First-principles data

At the DFT (PBEsol) level, Ti4C3N (Pm-3m) shows a mean atomic volume of 9.7 Å³ per atom.
At the HSE06 hybrid DFT level, monoclinic K$_3$Sr$_{16}$Sm$_5$As$_2$S$_{22}$ (C2/m) (remark: 4f levels left out) shows a theoretical band gap including spin-orbit coupling of 1.89 eV.
At the r2SCAN meta-GGA level, monoclinic ZrNi$_3$Zn$_9$ (C2/m) shows an incompressibility of 129 GPa.
At the r2SCAN meta-GGA level, the (110) facet of cubic Ni$_2$Cu$_2$Zn$_3$Ge (Pn$\bar{3}$m) (remark: on the NiCuZnGe side of (110), next to Ni, at a higher saddle than the lowest, with the bond at 1.34 Å) shows a transition-state (TS) energy for H$_2$ splitting at the r2SCAN level of 0.18 eV.
At the HSE06 hybrid DFT level, triclinic Cs$_2$NiTe$_2$S (P1) shows a theoretical electronic band gap of 1.77 eV.
At the HSE06 hybrid DFT level, K2SbH (I4mm) shows a theoretical electronic band gap of 2.03 eV.
At the r2SCAN+U level, KFeGe3O8 (P-1) shows a magnetic moment per atom of 0.00 Bohr magnetons per atom.
At the HSE06, as a correction to r2SCAN+rVV10 level, the (001) facet of monoclinic Cd$_5$Zn(OH)S$_5$Cl (P2$_1$/m) shows an IP_HSE06 of 7.63 eV and an electron affinity χ of the lowest-energy surface calculated with HSE06 of 5.21 eV.
At the r2SCAN+rVV10 level, RbLiCN2 (P4/nmm) shows a density of 2.76 g/cc, an energy above the lowest-energy combination of other phases of 15 meV atom⁻¹ and a cohesive energy per atom of 4.63 eV/atom.
According to a learned potential, on slabs that it relaxed and DFT didn't, monoclinic Ge$_3$O$_5$(OH)$_2$ (C2) has a ⟨γ⟩_Wulff (MLIP-relaxed slabs, not DFT-relaxed) of 0.37 J m⁻², a relative area of the predominant {hkl} family on the equilibrium crystal shape (ECS), from MLIP-optimized slabs without DFT reoptimization of 83 %, a flatness of the equilibrium crystal shape from slabs relaxed with a machine-learning potential rather than DFT of 7.89, a Wulff shape elongation (MLIP-relaxed slabs, no DFT relaxation) of 1.28 and a sphericity of the equilibrium crystal shape from slabs relaxed with a machine-learning potential rather than DFT of 0.46.
At the r2SCAN+U level, Sr8GaV3O16 (C2/m) shows a mean atomic volume of 13.2 Å³ per atom.
According to r2SCAN meta-GGA, tetragonal Pa$_4$N$_5$Te$_3$ (P4/nmm) has a heat of formation of -1.77 eV/atom.
According to r2SCAN meta-GGA, V6B12H (P-62m) (no spin) has a density of 5.10 g/cc, a cohesive energy per atom of 6.13 eV/atom and a Fermi-level density of states of 0.407 per eV per atom.
At the r2SCAN+rVV10 level, Gd3NTe3 (Pnma) shows an incompressibility of 51 GPa.
According to r2SCAN meta-GGA, Pd12Cu3Sb4 (P63/m) has a density of 10.83 g/cc, an energy above the lowest-energy combination of other phases of 57 meV atom⁻¹, a cohesive energy per atom of 4.06 eV/atom and a Fermi-level density of states of 0.38 per eV per atom.
According to r2SCAN meta-GGA, the (211) facet of tetragonal Zn$_2$NiO$_4$ (P4$_1$22) (ISPIN = 1) (remark: may be polar) has a surface energy σ of 1.56 J m⁻².
At the r2SCAN meta-GGA level, NiSn2 (Fm-3m) shows a shear modulus of elasticity of 36 GPa and a Young's modulus (Y) of 97 GPa.
According to r2SCAN meta-GGA, orthorhombic CaGaAlO$_4$ (Imma) has a magnetic moment per atom of 0.00 Bohr magnetons per atom.
At the HSE06 hybrid DFT level, tetragonal PbSnTe$_2$ (P4/mmm) shows a theoretical E$_g$^dir of 0.28 eV.
At the r2SCAN meta-GGA level, Li4MgGa2SnO8 (P43) shows a shear modulus of elasticity of 81 GPa and a Young's modulus (Y) of 202 GPa.
According to r2SCAN+rVV10, L12 MgPt$_3$ has a mean atomic volume of 15.0 Å³ per atom. In the lab, MgPt3 (P4/mmm) shows a volume of 14.00 Å³/atom (diffraction).
At the G0W0@r2SCAN level, Be2TiN2 (P63/mmc) shows a theoretical lowest direct G₀W₀ quasiparticle gap including SOC of 1.63 eV and a lowest direct bandgap relative to the fundamental bandgap (one-shot GW with spin-orbit interaction) of 0.43 eV.
According to r2SCAN meta-GGA, triclinic Hf$_{12}$O$_{23}$ (P1) has a density of 10.46 g/cc, an energy above the lowest-energy combination of other phases of 47 meV atom⁻¹ and a cohesive energy per atom of 7.75 eV/atom.
At the r2SCAN+rVV10 level, monoclinic ordered Bi$_2$Se$_{2.5}$S$_{0.5}$ (Cm) (ISPIN = 1) shows a heat of formation of -0.36 eV/atom.